In experiments on SnTe (Fm-3m), the shear modulus is 20.8 GPa (isotropic average of measured elastic constants), the Young's modulus is 51.2 GPa (ultrasonic pulse echo), the Poisson's ratio is 0.267 (isotropic average of measured elastic constants), the C11 is 112.5 GPa (298 K) and the C12 is 2.1 GPa (cubic, 293 K). optB88-vdW gives rock-salt SnTe (Fm-3m) an isotropic shear modulus of 27.8 GPa, an isotropic Young's modulus of 68.4 GPa, an isotropic Poisson's ratio of 0.230, an elastic constant C11 of 120 GPa, an elastic constant C12 of 3.6 GPa and an elastic constant C13 of 3.6 GPa.
In experiments on AgTe (Pnma), the band gap is 0.73 eV (orthorhombic). AM05 predicts that empressite (AgTe) has a calculated least direct gap of 0.30 eV.
When Cr3Si (Pm-3n) is measured, a = 4.56 Å (cubic). SCAN predicts that Cr3Si (Pm-3n) has a lattice constant a of 4.483 Å.
revPBE+D3 predicts that Ti2AlC MAX phase (P63/mmc) has a magnetic moment of 0.00 μB/atom.
Measurements on BaPdI4O12 (P1) find a band gap of 1.97 eV (UV-vis diffuse reflectance). evGW0 predicts that BaPdI4O12 (P1, #1) (r2SCAN-optimized structure) has a calculated least direct gap of 4.62 eV.
vdW-DF-cx predicts that Co3Sn2S2 (R-3m) has a longitudinal speed of sound of 5.25 km/s, a transverse speed of sound of 2.96 km/s and a Debye temperature of 395 K.
In experiments on Al2BeO4 (Pnma), the volume is 8.16 Å³/atom (diffraction). r²SCAN+D4 gives olivine-type Al2BeO4 a volume of 8.1 Å³/atom.
When Nb2SnO6 (C2/c) is measured, the optical gap is 2.3 eV (powder, diffuse reflectance). HSE06 gives foordite Nb2SnO6 (r2SCAN-optimized structure) a calculated band gap of 2.50 eV.
When Cr3Ir (Pm-3n) is measured, the volume is 12.85 Å³/atom (diffraction). r²SCAN0 predicts that intermetallic Cr3Ir (Pm-3n, #223) has a volume of 14.8 Å³/atom.
Experiment gives Sc2CdS4 (Fd-3m) a band gap of 2.3 eV (spinel). revPBE gives spinel Sc2CdS4 a calculated least direct gap of 1.05 eV.
When YbSe (Fm-3m) is measured, the formation enthalpy is -443.9 kJ/mol (298 K, mean of second and third law, EuSe thermal functions used, Knudsen weight loss). BLYP gives NaCl-type YbSe a formation energy of -1.94 eV/atom.
r²SCAN0 predicts that GaGd4SbS9 (Aea2, #41) has a formation energy of -1.85 eV/atom.
Measurements on Gd2O3 (Ia-3) find a = 10.813 Å. optB86b-vdW gives cubic Gd2O3 a lattice constant a of 10.790 Å.
B3LYP predicts that IrSe2 (Pnma) has a formation energy of -0.43 eV/atom.
Experiment gives VHoO4 (I41/amd) a C33 of 310.5 GPa, a C44 of 48.5 GPa and a C66 of 16.1 GPa. BLYP predicts that zircon-type VHoO4 has an elastic constant C33 of 285 GPa, an elastic constant C44 of 44.4 GPa and an elastic constant C66 of 21.1 GPa.
When MoCaO4 (I41/a) is measured, the highest zone-centre phonon is 877 cm⁻¹ (Raman spectroscopy). revPBE+D3 gives powellite (MoCaO4) (remark: without LO-TO splitting) a highest zone-center phonon of 871 cm-1.